Simulation summary

Calculations on La₃CuZrS₇ in P6₃ with r²SCAN yield a volume of 24.1 Å³ per atom.
With r2SCAN+D3(BJ), we obtain for C₈H₁₀Se₄ in P2₁ a volume of 12.4 Å³ per atom.
With GFN1-xTB (tight binding), we obtain for Al₅As₄Sb in I4̄ a volume of 22.3 Å³ per atom.
Calculations on GaAl₂P₃ in P3m1 (+0.8% uniaxial strain parallel to [0001]) with GFN1-xTB (tight binding) yield a volume of 21.9 Å³ per atom.
With Stillinger-Weber (force field), we obtain for Zn3Hg2SeTe4 in R3m a volume of 29.1 Å³ per atom.
With r²SCAN, we obtain for Pt5Cu in Cmmm a volume of 14.7 Å³ per atom.
With EAM (force field), we obtain for ZrCu₈ in I4/mmm a volume of 12.4 Å³ per atom.
With PET-OMat-S (machine-learned potential), we obtain for Y₃ZrAs₄ in Cmmm a volume of 23.4 Å³ per atom.
With PBEsol, we obtain for ZrMoWN3 in Imm2 a volume of 11.0 Å³ per atom.
With PBEsol, we obtain for beta-BaCu₂S₂ (-0.75% uniaxial strain parallel to [110]) a volume of 18.5 Å³ per atom. Experiment gives unstrained BaCu2S2 (Pnma) a volume of 19.67 Å³/atom (diffraction).
Calculations on β-tantalum heminitride with HSE12 yield a volume of 13.2 Å³ per atom.
Calculations on Sr₃NbN₃ in Cmcm with vdW-DF2 yield a volume of 21.2 Å³ per atom.
With EAM (force field), we obtain for Ti₂W₅ in Fmmm (biaxially strained by -1.5% in the (001) plane) a volume of 16.0 Å³ per atom.
With r2SCAN+rVV10, we obtain for Ba2AgTl4Al3 in P-4m2 a volume of 27.0 Å³ per atom.
With PBEsol, we obtain for famatinite-type In₃GaAs₄ in I4̄2m (+1.5% uniaxial strain parallel to [001]) a volume of 26.9 Å³ per atom.
Calculations on TaTiSi₃C₅ in Cm (-2% uniaxial strain parallel to [001]) with PET-OMAD-S (machine-learned potential) yield a volume of 11.5 Å³ per atom.
With r²SCAN, we obtain for Pb4S2SeTe in R-3m (R-3m order with 20% unlike pairs) a volume of 29.3 Å³ per atom.
With OFR2, we obtain for TiNi₄Au in F4̄3m (under 7.5 GPa pressure) a volume of 11.7 Å³ per atom.
With HSE03+SOC, we obtain for InGa₃Al₃Sb₇ in R3m a volume of 30.1 Å³ per atom.
With r²SCAN, we obtain for Ca2LaInSi in I4mm (-0.5% biaxial strain in the (001) plane) a volume of 29.5 Å³ per atom.
Calculations on Sb₄TeSe₃Cl₄ in P3m1 (biaxially strained by -2.4% in the (0001) plane) with HSE06+D3 yield a volume of 29.3 Å³ per atom.
With SevenNet-0 (machine-learned potential), we obtain for Li₂MgBr₄ in Cmmm (-0.8% uniaxial strain parallel to [010]) a volume of 24.3 Å³ per atom.
With r²SCAN, we obtain for HfTiIr₄Zn₂ in I4̄m2 a volume of 14.8 Å³ per atom.
With r²SCAN, we obtain for Ag₂ZnGeSe₃Te in Ama2 a volume of 26.3 Å³ per atom.